## MgZn3Se4 (No. 25)
PBE+D3(BJ) results
remark: without LO-TO splitting
top optical phonon: 320 cm⁻¹

## InGaS2 (R3m)
LDA+SOC results
calculated band gap: 0.74 eV

## BaNi2GeSi (No. 107)
PBE results
density of states within about 0.2 eV of the Fermi level: 0.584 states/eV per atom

## wurtzite InN (P63mc), at 4.5 GPa
PBE+D3(BJ) results
remark: without LO-TO splitting
top optical phonon: 580 cm⁻¹
experiment: InN (F-43m): highest zone-centre phonon = 457 cm⁻¹ (film, Raman scattering)

## Ti2CuZnSi4 (No. 115), +3.6% biaxial strain in the (110) plane, other dimensions held
PBEsol results
density of states within about 0.2 eV of the Fermi level: 0.207 states/eV per atom
energy relative to the unstrained cell: 33.74 meV/atom
mean in-plane stress, positive in tension: 10.21 GPa

## Cs2TlVF6 (Fm-3m)
PBEsol results
net moment: 0.20 μB per atom

## B2 CoAl (Pm-3m), +1% uniaxial strain along [111]
RPBE results
volume: 12.0 Å³ per atom

## C15 LaNi2 (Fd-3m)
PBE results
density of states within about 0.2 eV of the Fermi level: 0.581 states/eV per atom

## TiCr2NbO8 (No. 65), on the lattice of TiRu2NbO8
PBEsol results
density of states within about 0.4 eV of the Fermi level: 0.291 states/eV per atom
spin polarisation near the Fermi level: 98.65 %
largest spin moment on one atom: 2.011 μB

## TmCo2Si2 (No. 139)
PBE results
lattice constant a: 3.861 Å
lattice constant c: 9.789 Å
density: 7.807 g/cm³
mean distance to the nearest neighbour: 2.415 Å

## RuNi2Cu2 (No. 12), -3% biaxial strain in the (100) plane
PBEsol results
net moment: 0.36 μB per atom

## fcc Hf
PET-OMat-S (machine-learned potential) results
bulk modulus: 89 GPa
experiment: Hf (hcp (alpha), P63/mmc): bulk modulus = 112.9 GPa (high-pressure XRD)

## Mg2CdPb (No. 216)
PBE+D3(BJ) results
density of states within about 0.2 eV of the Fermi level: 0.400 states/eV per atom

## Sn2GeSiO8 (Pmmm), +4.5% shear strain between [010] and [100]
BLYP results
energy relative to the unstrained cell: 7.503 meV/atom
shear stress: 4.629 GPa

## Cs2TaNbO6 (No. 25)
WC results
remark: doubtful: it includes the strain energy of another functional's geometry
energy of formation: -2.74 eV per atom

## Ge2O3 (No. 14)
r2SCAN results
calculated smallest direct gap: 2.276 eV